DFT results

optB88-vdW predicts that Sr2Au4AlSn3 (P-4m2) has a density of states within about 0.4 eV of the Fermi level of 0.413 states/eV per atom.

rMS-RPBEl predicts that Al4P3As (P3m1) has a theoretical widest gap near the Fermi level of 1.995 eV and a theoretical gap between filled and empty levels of 1.995 eV.

PBEsol gives Sn_Co in CsCl-type GaCo (substitution level 1/16) a density of states within about 0.4 eV of the Fermi level of 0.560 states/eV per atom, a spin polarisation near the Fermi level of 10.91 %, a net spin moment of the cell of 5.715 μB and a largest spin moment on one atom of 0.514 μB.

r2SCAN predicts that Ag_Pt in Ni₄PtMn₃ (Cmmm) (substitution level 1/4) has a density of states within about 0.4 eV of the Fermi level of 0.625 states/eV per atom, a spin polarisation near the Fermi level of -34.73 %, a net spin moment of the cell of 56.63 μB and a largest spin moment on one atom of 3.834 μB.

PBEsol gives a (010)-oriented film of CoIr (thickness ≈ 8 Å, indexed as {0001} in the underlying hexagonal cell, Ni substituted for the outermost Co) a density of states within about 0.2 eV of the Fermi level of 1.316 states/eV per atom, a spin polarisation near the Fermi level of -1.10 % and a largest spin moment on one atom of 1.311 μB.

HSE03 gives Ag3MnF7 (Cm) a theoretical band gap of 2.22 eV.

CAM-B3LYP gives Cs2P2MnSe6 (P21/c) a theoretical widest gap near the Fermi level of 5.491 eV, a theoretical gap between filled and empty levels of 5.491 eV and a largest spin moment on one atom of 4.503 μB. As measured, Cs2P2MnSe6 (P21/c) has a band gap of 2.19 eV (powder, 295 K, diffuse reflectance).

HSE06 gives v_Sb⁰ in Cu₃SbSe₄ (P-43m) (32-atom supercell) a density of states within about 0.4 eV of the Fermi level of 0.433 states/eV per atom.

PBEsol predicts that Y_Hf in HfO₂ (Pca2₁) (with 25% yttrium) has a net spin moment of the cell of 1 μB and a largest spin moment on one atom of 0.252 μB.

HSE06 predicts that GaIn₂Sb₃ (C2/m) has a density of states within about 0.4 eV of the Fermi level of 0.295 states/eV per atom.

LDA gives In₃Pt₂ (P-3m1) a density of states within about 0.4 eV of the Fermi level of 0.272 states/eV per atom.

r2SCAN predicts that a (100) slab of RhLaBa₂ (P4/nmm) (8.2 Å slab) has a mean distance to the nearest neighbour of 3.088 Å, a distance between the film's outermost nuclei of 6.957 Å and a shortest distance between two atoms of 2.652 Å.

SCAN+rVV10 predicts that Ga_Si (5-fold site) in Pd₄ScLa₂Si₃ (C222) (substitution level 1/9) has a density of states within about 0.4 eV of the Fermi level of 0.605 states/eV per atom.

r2SCAN gives the (010) surface of orthorhombic NiGe (Pnma) (6.9 Å film) a work function of 4.64 eV.

LDA predicts that Al₃Cu (I4/mmm) has a density of states within about 0.4 eV of the Fermi level of 0.365 states/eV per atom.

HISS predicts that a (110)-oriented film of Pt₂TaMg (film thickness ~12 Å) has a theoretical band gap of 0.00 eV.